First-principles data

At the r2SCAN level, the point defect In_Ge in Ba2GeAs2 (P21/c, no. 14) (1 out of 8) shows an a of 8.845 Å, a unit-cell edge length b of 9.763 Å, a unit cell dimension c of 7.741 Å, a doped-site bond distance d_avg, averaged over the 3 nearest neighbours of 2.575 Å and a volume change per atom of 0.929 %.

According to WC, RbAlS2 (C2/c) has a median optical transition energy of 7.027 eV.

According to GAM, the point defect V_Al^0 (6-fold site) in aluminum oxide (P63/mmc, no. 194) (Al-rich case, periodic cell with 40 atoms) has a defect formation enthalpy ΔHf of 9.18 eV.

Measurements on ZnGa2Se4 (I-42m) find a band gap of 2.32 eV (defective stannite, single crystal, 298 K, optical absorption). According to HSE06, defect stannite zinc gallium selenide has a calculated maximum bandgap in the neighbourhood of the Fermi energy of 2.090 eV and a calculated energy gap between occupied and unoccupied states of 2.090 eV.